Computed values

When PdS (P42/m) is measured, the volume is 17.07 Å³/atom (diffraction). When vysotskite (PdS) (space group P42/m) is calculated with PBE0, the volume per atom is 17 Å3/atom.
As measured, BaAg2SnS4 (I222) has a volume of 24.78 Å³/atom (diffraction). We ran r2SCAN0 on orthorhombic BaAg2SnS4 (space group I222) and found that its volume per atom is 25 Å3/atom.
In the lab, OsB2 (Pmmn) shows a volume of 9.18 Å³/atom (diffraction). When orthorhombic osmium diboride (space group Pmmn) is calculated with r2SCAN+D3, the volume per atom is 9 Å3/atom.
When YB2 (P6/mmm) is measured, the volume is 12.12 Å³/atom (diffraction). We ran vdW-DF2 on AlB2-type YB2 (space group P6/mmm) and found that its volume per atom is 13 Å3/atom.
Experiment gives Fe2BP3O12 (P63/m) a volume of 11.49 Å³/atom (293 K, diffraction). When hexagonal Fe2BP3O12 (space group P63/m) is calculated with vdW-DF2, the volume per atom is 12 Å3/atom.
In the lab, GaBO3 (R-3c) shows a volume of 8.53 Å³/atom (100 K, diffraction). We ran GGA-PBEsol on calcite-type gallium orthoborate and found that its volume per atom is 9 Å3/atom.
In the lab, NdPO4 (P21/c) shows a volume of 12.14 Å³/atom (diffraction). When NdPO4 (space group P21/c) is calculated with BEEF-vdW, the volume per atom is 13 Å3/atom.
When tetragonal europium diselenide (EuSe2) (space group I4/mcm) is calculated with r2SCAN+D4, the volume per atom is 26 Å3/atom.
Measurements on HgSO4 (Pmn21) find a volume of 12.59 Å³/atom (diffraction). We ran LAK on orthorhombic mercury(II) sulfate (HgSO4) (space group Pmn21) and found that its volume per atom is 13 Å3/atom.
Experimentally, TmTe (Fm-3m) has a volume of 27.57 Å³/atom (diffraction). We ran r2SCAN+rVV10 on rocksalt thulium(II) telluride (space group Fm-3m) (4f electrons in the valence) and found that its volume per atom is 30 Å3/atom.
We ran HSE06+D3 on orthorhombic LaNi (space group Cmcm) and found that its volume per atom is 21 Å3/atom.
When YIr (Pm-3m) is measured, the volume is 19.65 Å³/atom (diffraction). We ran B3LYP on CsCl-type YIr and found that its volume per atom is 21 Å3/atom.
In experiments on NaI (Fm-3m), the volume is 33.90 Å³/atom (diffraction). When NaI (space group Fm-3m) is calculated with r²SCAN, the volume per atom is 34 Å3/atom.
In experiments on IrSn2 (Fm-3m), the volume is 21.22 Å³/atom (diffraction). When cubic IrSn2 (space group Fm-3m) is calculated with r2SCAN+rVV10, the volume per atom is 21 Å3/atom.
In experiments on LaSi (Pnma), the volume is 25.16 Å³/atom (diffraction). When FeB-type LaSi (space group Pnma) is calculated with HSE, the volume per atom is 26 Å3/atom.
Experimentally, GeSe (Pnma) has a volume of 22.91 Å³/atom (diffraction). We ran HSEsol on α-germanium(II) selenide (space group Pnma) and found that its volume per atom is 22 Å3/atom.
Measurements on Co2MnSi (Fm-3m) find a volume of 11.09 Å³/atom (diffraction). When L21 Co2MnSi is calculated with PBE+D3, the volume per atom is 11 Å3/atom.
Experimentally, Ba2TiO4 (P21/c) has a volume of 17.65 Å³/atom (diffraction). We ran PET-OMat (a learned potential that was trained on PBE), at its own relaxed structure and not DFT's on Ba2TiO4 (space group P21/c) and found that its volume per atom is 18 Å3/atom.
Measurements on BiSI (Pnma) find a volume of 29.62 Å³/atom (diffraction). When demicheleite-(I) (bismuth thioiodide) (space group Pnma) is calculated with optB86b-vdW, the volume per atom is 31 Å3/atom.
As measured, La4Ni3O10 (Cmce) has a volume of 12.16 Å³/atom (diffraction). We ran r2SCAN+rVV10 on La4Ni3O10 (space group Cmce) and found that its volume per atom is 12 Å3/atom.
Experiment gives SiSe2 (Ibam) a volume of 28.28 Å³/atom (diffraction). We ran PBE+D3 on orthorhombic silicon(IV) selenide (space group Ibam) and found that its volume per atom is 27 Å3/atom.
In experiments on Cs2CdSn3Se8 (P212121), the volume is 33.44 Å³/atom (293 K, diffraction). We ran GGA-PBEsol on Cs2CdSn3Se8 (space group P212121) and found that its volume per atom is 33 Å3/atom.
Measurements on Ag2MoI4O14 (C2/c) find a volume of 14.80 Å³/atom (293 K, diffraction). When monoclinic Ag2MoI4O14 (space group C2/c) is calculated with vdW-DF-cx, the volume per atom is 14 Å3/atom.
In the lab, Er2S3 (P21/m) shows a volume of 22.95 Å³/atom (diffraction). We ran GGA-PBE on δ-Er2S3 (space group P21/m) and found that its volume per atom is 23 Å3/atom.
When orthorhombic RbCuZrSe3 (space group Cmcm) is calculated with PBE+D3, the volume per atom is 25 Å3/atom.
As measured, Os (P63/mmc) has a volume of 13.98 Å³/atom (diffraction). When hexagonal osmium (Os) (space group P63/mmc) is calculated with vdW-DF3-opt2, the volume per atom is 14 Å3/atom.
When RbAuI3 (C2/m) is measured, the volume is 40.85 Å³/atom (295 K, diffraction). When monoclinic RbAuI3 (space group C2/m) is calculated with r2SCANh, the volume per atom is 43 Å3/atom.
When orthorhombic LaAl (space group Cmcm) is calculated with HSE, the volume per atom is 27 Å3/atom.
When trigonal calcium diiodide (CaI2) (space group P-3m1) is calculated with RPBE, the volume per atom is 54 Å3/atom.
Experimentally, Ag8GeS6 (Pna21) has a volume of 19.99 Å³/atom (diffraction). When orthorhombic Ag8GeS6 (space group Pna21) is calculated with rVV10 (remark: it relaxed far from the starting structure), the volume per atom is 21 Å3/atom.
Experiment gives Cs2SnP2Se6 (P21/c) a volume of 32.97 Å³/atom (293 K, diffraction). We ran r2SCAN+rVV10 on monoclinic Cs2SnP2Se6 (space group P21/c) and found that its volume per atom is 33 Å3/atom.
When RbSn2Br5 (space group I4/mcm) is calculated with revPBE, the volume per atom is 40 Å3/atom.